Simulation summary

NaTbSe2 (I41/amd); HSE06 (remark: 4f levels left out); computed band gap 2.42 eV
wurtzite-derived WZn<sub>3</sub>N<sub>4</sub>(110) surface; LDA; surface energy 1.15 J/m2
Ga7Ti8AsF48 (P-1); r2SCAN+U; energy of formation -3.24 eV/atom
Pt8Al (I4/mmm); r2SCAN; energy of formation -0.34 eV/atom
FeMn<sub>4</sub>Ge (Cm, No. 8); r2SCAN; shear modulus 40 GPa; Young's modulus 103 GPa
CaLa<sub>2</sub>S<sub>4</sub> (calcium lanthanum sulfide) (I-42d, No. 122), (100) surface plane; r2SCAN+rVV10; surface energy 0.85 J/m2
perovskite VErO<sub>3</sub>; r2SCAN+U; energy of a vacancy of O in a face 5.25 eV
Ir<sub>7</sub>La<sub>2</sub>(0001) surface (R-3m, No. 166); r2SCAN (remark: on (0001), O next to La, H to Ir); energy of H2O's fragments side by side in r2SCAN -1.71 eV
Ruddlesden–Popper Mn<sub>2</sub>Ca<sub>3</sub>O<sub>7</sub>(011) surface (Cmc2<sub>1</sub>, No. 36); HSE06, as a correction to r2SCAN+U+rVV10 (remark: from the mean of two unlike faces); ionisation energy by HSE06 6.08 eV; electron affinity by HSE06 3.37 eV
PtCa<sub>2</sub>Si (P2<sub>1</sub>/m, No. 11); r2SCAN; net moment 0.00 μB/atom
CaFe<sub>2</sub>O<sub>4</sub> (calcium ferrite) (Cmcm, No. 63); r2SCAN+U+rVV10; shear modulus 93 GPa; Young's modulus 239 GPa
Y<sub>2</sub>BC<sub>2</sub> (I4/mmm, No. 139); r2SCAN+rVV10; energy of formation -0.61 eV/atom
Sn<sub>4</sub>CaTe<sub>5</sub> (R-3m, No. 166), elements: metals; r2SCAN+rVV10; energy of the cheapest swap of two unlike atoms -0.21 eV
PtNbTe<sub>5</sub> (Cmcm, No. 63); r2SCAN+rVV10; bulk modulus 38 GPa
Sr2Cu2HfS5 (C2/m); HSE06; computed least direct gap 1.33 eV; computed band gap with spin-orbit coupling 1.06 eV
VHg<sub>11</sub>Mg<sub>4</sub>S<sub>16</sub> (Fmm2, No. 42); HSE06; computed band gap 0.34 eV
CaAl<sub>2</sub>S<sub>4</sub> (calcium thioaluminate) (Imma, No. 74); r2SCAN; density 2.59 g/cm³; energy above competing phases 191 meV/atom; cohesive energy 4.46 eV/atom
ZrSrGeO<sub>5</sub> (C2/c, No. 15); HSE06; computed least direct gap 5.50 eV; computed band gap with spin-orbit coupling 5.50 eV; density 4.86 g/cm³; energy above competing phases -10 meV/atom
NiZnGe<sub>2</sub>O<sub>6</sub> (C2/c, No. 15); HSE06; volume 11.1 Å³/atom
Fe3InSn2 (P6/mmm), (10-10) surface; r2SCAN; work function 4.42 eV
Mo<sub>3</sub>CoK<sub>4</sub>O<sub>12</sub> (P-1, No. 2); r2SCAN+U; shear modulus 13 GPa; Young's modulus 35 GPa
Cu4Au3Al (Immm); r2SCAN; net moment 0.00 μB/atom
AgPd<sub>2</sub>Ca<sub>2</sub> (Immm, No. 71); r2SCAN; bulk modulus 70 GPa
CrSiTe<sub>3</sub> (chromium silicon telluride) (R-3, No. 148); r2SCAN (remark: the magnetic order is undecided); largest atomic moment 3.22 μB; magnetisation 0.24 T; lead of parallel spins over the best other order 1 meV per magnetic atom; vs lab value: ordered moment = 2.8 μB (rhombohedral van der Waals layered, single crystal, for Cr, 2 K, isothermal magnetization), saturation moment per atom = 0.56 μB (single crystal, 2 K, vibrating sample magnetometry)